Calculated properties

Within HSE06, a neutral Ag-on-Ga antisite (9-fold site) in Ag₆InGa₈ in R3̄ (30-atom supercell, referenced to the pure elements) (remark: doubtful: it includes the strain energy of another functional's geometry) is found to have a defect formation enthalpy ΔH_f of 0.00 eV.
A Mg atom occupying a Zn lattice site in YScAgZn in F4̄3m (1 in every 8 substituted) was studied in r²SCAN, where its unit-cell parameter a equals 7.017 Å, its average distance from the impurity site to the 8 nearest atoms equals 3.132 Å and its ΔV_atom/V_atom equals 1.204 %.
The (100) surface of V₇Si in I4/mmm (10.5-Å-thick slab) was studied in BEEF-vdW, where its electronic density of states near the Fermi level (within about 0.2 eV) equals 1.353 states/eV per atom.
A freestanding sheet of Bi₂In₂Sb₂Te₉ in Cm (1-layer-thick film) was studied in HSE06+D3(BJ) (remark: doubtful), where its EA equals 4.72 eV.
Within r²SCAN, FeCo₂PdNi₄ in Pmmm is found to have a net spin moment of 1.21 μB per atom.
A neutral missing S atom (3-fold site) in AuSbS₂ in P1̄ (cell size N_atoms = 32) was studied in HSE12s, where its computed max. energy gap near E_F equals 1.350 eV and its computed ε(lowest unoccupied) − ε(highest occupied) equals 1.350 eV.
As substituting for Te in PbCdSeTe in R3m (1 in 7) was studied in revTPSS (remark: doubtful: it includes the strain energy of another functional's geometry), where its energy of substitution equals 1.62 eV.
The (100) surface of BaIrSnGe in P4/nmm (4.2-Å-thick slab) was studied in LDA (remark: doubtful), where its work function equals 3.95 eV.
Within PBEsol, a neutral W-on-Ti antisite (site 1 of 2) in WTi3O8 in P2/m (24-atom cell, from the pure elements) (remark: doubtful: the cells may differ in a second way, such as a distortion that only some of them made, so their differences needn't come from the stated change) is found to have a defect formation enthalpy ΔH_f of 3.20 eV.
Within r2SCAN+D4, KAgCO₃ in Ibca is found to have a formation energy from the elements of -1.45 eV/atom.
A neutral missing P atom (site 3 of 3) in ordered Ga₀.₅Al₀.₅P₀.₇₅As₀.₂₅ in Pm (cell size N_atoms = 32) was studied in LDA (remark: doubtful), where its net μ_spin per cell equals 0.333 Bohr magnetons and its largest local spin magnetic moment μ_spin equals 0.050 Bohr magnetons.
Within AM05, BaMg2Ag4 in I4/mmm is found to have an electronic density of states near the Fermi level (within about 0.4 eV) of 0.387 states/eV per atom.
ordered Al₀.₁₂₅In₀.₆₂₅Ga₀.₂₅Te₀.₂₅Se₀.₇₅ in Pm was studied in rev-vdW-DF2, where its average nearest-neighbor distance around In (CN = 4) equals 2.737 Å and its average nearest-neighbor distance around Al (CN = 4) equals 2.501 Å.
Within r²SCAN, La₄Ag₂As₄SO in Cm (remark: doubtful: the cell and its end members may not have kept one structure) is found to have an alloy formation enthalpy from the C2/m parent compounds La₂AgAs₂O and La₂AgAs₂S of 43.55 meV per atom.
Within r²SCAN, Co₄PtNi₂ in Cm is found to have a cell volume per atom of 11.6 Å³/atom.
In experiments on CaIrO3 (Cmcm), the saturation moment per atom is 0.008 μB (polycrystal, 5 K, SQUID magnetometry). post-perovskite CaIrO₃ was studied in r2SCAN+SOC, where its net spin moment equals 0.16 μB per atom.
Within PBEsol, a neutral missing As atom in Ba₂Au₂SnAs in P6̄m2 (cell size N_atoms = 24) (remark: doubtful) is found to have an electronic density of states near the Fermi level (within about 0.4 eV) of 0.447 states/eV per atom.
A neutral missing O atom (site 6 of 6) in Gd₅V₂O₁₂ in C2 (cell size N_atoms = 38) was studied in r²SCAN, where its net μ_spin per cell equals 74 Bohr magnetons and its largest local spin magnetic moment μ_spin equals 6.759 Bohr magnetons.
Within rev-vdW-DF2, a neutral missing Au atom in Mg₃Pt₂Au in P4/mmm (54-atom supercell, referenced to the pure elements) (remark: doubtful: it includes the strain energy of another functional's geometry) is found to have a defect formation enthalpy ΔH_f of 1.11 eV.
A neutral missing Rh atom (4-fold site) in La₂Rh₃GaSi₄ in P4̄m2 (cell size N_atoms = 30) was studied in r²SCAN, where its electronic density of states near the Fermi level (within about 0.4 eV) equals 0.444 states/eV per atom.
The (110) surface of CoPtNi₃Al₃ in P4mm (8.0-Å-thick slab) was studied in r2SCAN+rVV10 (remark: doubtful: it includes the strain energy of another functional's geometry), where its γ_surf equals 2.26 J/m^2.
Within r²SCAN, a Pb atom occupying a Mg lattice site in MgFe₂ in Fd3̄m (1 in every 8 substituted) (remark: doubtful) is found to have an energy of substitution of 0.25 eV.
Within r²SCAN, a neutral missing Zn atom in YZnGa₅ in P4/mmm (cell size N_atoms = 28) is found to have an average outward displacement of the defect's nearest neighbors of -0.209 Å and a max. displacement of host atoms of 0.213 Å.
Mg₆SnO₈ in Fm3̄m was studied in PBEsol, where its computed max. energy gap near E_F equals 3.783 eV and its computed ε(lowest unoccupied) − ε(highest occupied) equals 3.783 eV.